Calculated properties

compound & symmetry & case & method & remark & result & expt. \\
\hline
Li3TaSe4 & I-42m, no. 121 & - & DFT (r2SCAN) & - & volume 25.1 Å³ per atom & - \\
GaSbSe & Cm, no. 8 & at 2 GPa & r2SCAN+rVV10 & - & computed band gap 1.17 eV & - \\
Pb2AlTaO6 & P4/mmm, no. 123 & ordering with P4/mmm symmetry, 33% of pairs unlike & DFT (PBEsol) & - & volume 12.2 Å³ per atom & - \\
CoRhNi4Zn2C2 & I4/mmm, no. 139 & - & DFT (r2SCAN) & - & bulk modulus 223 GPa & - \\
Pt3Al & I4/mcm, no. 140 & - & DFT (r2SCAN) & doubtful: it includes the strain energy of another functional's geometry & formation energy -0.73 eV per atom & Pt3Al (P4/mbm): formation enthalpy -280 kJ/mol (quoted from the de Boer 1988 and Pretorius 1991 compilations) \\
Ac2Sc4O8IBr & I4/mmm & - & DFT (r2SCAN) & - & computed band gap 2.06 eV & - \\
Zr2Ta3NbN2 & P4mm, no. 99 & - & PBEsol+DMFT & - & largest lasting moment of a d shell in the paramagnet 0.085 μB; largest instantaneous moment of a d shell 1.718 μB; mass enhancement of the quasiparticles 1.015 & - \\
Pd2PtCd2O8 & C2/m, no. 12 & - & MACE-MPA-0 (machine-learned potential) & - & shear modulus (Hill average) 31.47 GPa; Young's modulus (Hill average) 85.29 GPa; Poisson's ratio (Hill average) 0.355; longitudinal speed of sound in a polycrystal 4.372 km/s; transverse speed of sound in a polycrystal 2.073 km/s; elastic Debye temperature 293.3 K & - \\
RbCuWO4 & I-4, no. 82 & (001) plane strained biaxially by -1.5% & DD-r2SCANH & - & computed smallest direct gap 4.655 eV & - \\
Cu2AlGaSSe3 & P1 & - & DFT (r2SCAN) & - & transverse speed of sound in a polycrystal 2.610 km/s; elastic Debye temperature 315.6 K & - \\
perovskite SrVO3 & - & - & DFT (r2SCAN) & - & density of states within about 0.2 eV of the Fermi level 0.330 states/eV per atom & - \\
B2Al6N4Sb3As & Cm & - & DFT (PBEsol) & - & density of states within about 0.4 eV of the Fermi level 0.196 states/eV per atom & - \\
LaPtGe2Si & I4mm, no. 107 & - & DFT (r2SCAN) & - & lattice constant a 4.486 Å; lattice constant c 9.732 Å; density 8.603 g/cm³; mean distance to the nearest neighbour 2.600 Å & - \\
LaC2 & Fm-3m, no. 225 & - & LDA (VWN) & - & computed band gap 0.00 eV & LaC2 (I4/mmm): band gap 0 eV (a metal, no gap) \\
MgAl2Nb6C3 & Cm, no. 8 & ordering with Cm symmetry, 67% of pairs unlike & DFT (r2SCAN) & - & lattice constant a 5.385 Å; lattice constant b 9.324 Å; lattice constant c 7.365 Å; density 6.221 g/cm³; mean distance to the nearest neighbour 2.359 Å & - \\
Bi2SbSe4 & Imma & on the lattice of Bi2SbTe4 & MS-PBEl & - & density of states within about 0.4 eV of the Fermi level 0.421 states/eV per atom & - \\